Calculated properties

Crystal & Space group & Case & Method & Remark & Formation energy [eV/atom] & experimental value \\
\hline
orthorhombic CoNiSi2 & Pmn21 & - & GGA-PBE & - & -0.5 & - \\
CsKPbO3 & P21/m & - & GGA-PBEsol & - & -1.3 & - \\
rock-salt indium(II) selenide & Fm-3m & - & LDA & doubtful: it includes the strain energy of another functional's geometry & -0.4 & InSe (R3m): formation enthalpy = -118 kJ/mol (at 298 K) \\
thorite (thorium(IV) silicate) & - & - & GGA-PBEsol & - & -3.4 & formation enthalpy = -2118 kJ/mol (by oxide melt solution calorimetry) \\
rhombohedral LiBiHfTiO6 & R3 & - & SevenNet-l3i5 (machine-learned potential) & - & -2.6 & - \\
ZrTiO4 & I41/a & - & GGA-PBEsol & - & -3.3 & ZrTiO4 (Pbcn): formation enthalpy = -2024.1 kJ/mol (298 K) \\
Ni2HgPb & P-6m2 & - & r²SCAN & doubtful: it includes the strain energy of another functional's geometry & 0.1 & - \\
monoclinic In2Hf2O7 & C2/m & - & LAK & doubtful: it includes the strain energy of another functional's geometry & -2.9 & - \\
SnPt2S2Te3Se & - & atomically thin sheet & r²SCAN & - & -0.4 & - \\
monoclinic ordered W0.5Mo0.5Te2 & Cm & - & PBE+D3(BJ) & - & -0.2 & - \\
TaNbN2 & P-6m2 & - & PET-OMat-S (machine-learned potential) & - & -1.2 & - \\
trigonal PtNiAl3 & P3m1 & - & r2SCAN+rVV10 & doubtful: it includes the strain energy of another functional's geometry & -0.8 & - \\